We ran r2SCAN+U on Rb₂Ni₃InF₁₂ [#166] and found that its volume per atom is 15.2 Å3/atom.
As measured, AgCu4(AsO4)3 (C2/c) has a volume of 12.17 Å³/atom (diffraction). When AgCu₄(AsO₄)₃ [#15] is calculated with r2SCAN, the volume per atom is 12.1 Å3/atom.
We ran r2SCAN+rVV10 on Tl₂SrCdCl₆ [#148] and found that its volume per atom is 29.6 Å3/atom.
We ran r2SCAN on CaSi(BO3)2 [R-3] and found that its volume per atom is 9.4 Å3/atom.